Calculated properties

CdSnO2 (P4mm, tetragonal) was studied in PBE+D3, where its mean electron mass equals 0.43 m_e.

Pb2ZrSnO6 (Cm, monoclinic) (biaxially strained by -1.2% in the (001) plane) was studied in PBEsol, where its mean electron mass equals 0.34 m_e.

Within PBE, HfSn3S8 (R-3m) is found to have a mean electron mass of 0.45 m_e.

When unstrained InGaZnO4 (amorphous) is measured, the electron mass is 0.34 m_e. InGaZnO4 (R3m, rhombohedral) ([0001] axis strained by -4.5%, remaining dimensions unchanged) was studied in PBEsol, where its mean electron mass equals 0.21 m_e.

Measurements on CdGa2Se4 (I-4) find an electron mass of 0.14 m_e (single crystal, 13 K, analysis of measured exciton spectra). Within LDA, defect chalcopyrite CdGa2Se4 is found to have a mean electron mass of 0.12 m_e.

ZrTiO4 (P21, monoclinic) (ε_[010] = -3%, uniaxial) was studied in LDA (remark: doubtful), where its mean electron mass equals 2.34 m_e.

Within PBE+U, BaSrTi2O6 (R3m) is found to have a mean electron mass of 0.88 m_e.

CdSnSi2O6 (C2/c, monoclinic) (biaxially strained by +1.2% in the (001) plane) was studied in PBEsol, where its mean electron mass equals 1.88 m_e.